Simulation summary

[r²SCAN+D4] AlIn5As6 (No. 5), V_In⁰ defect (site 1 of 5), 36-atom cell, from the pure elements: defect formation energy = 3.95 eV
[HSE12s] CrLiKO4 (No. 82): calculated E_g^dir = 4.921 eV
[DFT-r2SCAN] Pt2HfMgSb2 (No. 122), (110) facet, 4.5 Å film: mean nearest-neighbour distance = 2.611 Å, film thickness measured between the outermost atomic centers = 2.924 Å, closest atom–atom distance = 2.508 Å
[DFT-HSE06] Sn6AuNi (No. 12), (110) facet, 9.9 Å film: D(E) averaged from about 0.2 eV below to about 0.2 eV above E_F = 0.422 states/eV per atom
[TM] Fe4MnGe3 (No. 229): D(E) averaged from about 0.4 eV below to about 0.4 eV above E_F = 0.504 states/eV per atom, spin polarization near the Fermi level = 72.40 %, largest atomic spin magnetic moment = 2.702 Bohr magnetons
[DD-r²SCANH] MgC2 (No. 136), Pb_Mg defect, 1 in 16: calculated width of the largest electronic gap close to E_F = 3.120 eV, calculated E_gap (HOMO-LUMO) = 3.120 eV
[DFT-HSE06] Hg2Cd2MgS5 (No. 119), (100) facet, 8.3 Å film: calculated E_g^dir = 2.259 eV
[PBEsol+DMFT] Pt2RuSc3 (No. 123), (110) facet, 7.0 Å film: largest long-lived d-shell local moment in the paramagnetic state = 0.103 Bohr magnetons, largest instantaneous d-shell moment m_inst = 1.443 Bohr magnetons, m*/m_band = 1.036
[HISS] Ti5Se4 (No. 87), B_Se defect, 1 in 12: D(E) averaged from about 0.4 eV below to about 0.4 eV above E_F = 0.483 states/eV per atom
[MVS] NbCs2SBr5 (No. 107), Bi_S defect, 1 in 4 (remark: doubtful): total magnetization of the cell = 0.999 Bohr magnetons, largest atomic spin magnetic moment = 0.781 Bohr magnetons
[BEEF-vdW] theta-TaN (No. 187): D(E) averaged from about 0.4 eV below to about 0.4 eV above E_F = 0.051 states/eV per atom
[HSE06+D3(BJ)] MoVS2Se2 (Pm), neutral S-on-Mo antisite (next to 4 S and 2 Se), 24-atom cell: D(E) averaged from about 0.4 eV below to about 0.4 eV above E_F = 0.166 states/eV per atom, spin polarization near the Fermi level = -3.15 %, total magnetization of the cell = 4.032 Bohr magnetons, largest atomic spin magnetic moment = 1.167 Bohr magnetons
[DFT-r2SCAN] Ag4LaMg8 (No. 139), V_La⁰ defect, 52-atom cell: D(E) averaged from about 0.4 eV below to about 0.4 eV above E_F = 0.481 states/eV per atom
[rVV10] SnWS2Te2 (No. 8), isolated sheet, 3 layers (remark: doubtful): work function φ = 5.36 eV
[HISS] SnI2O6F2 (No. 4): calculated E_g^dir = 5.874 eV [expt.: band gap = 4.08 eV]
[DFT-HSE06] Sn6LaMg (No. 123), Mg_La⁰ defect, 32-atom cell: D(E) averaged from about 0.4 eV below to about 0.4 eV above E_F = 0.396 states/eV per atom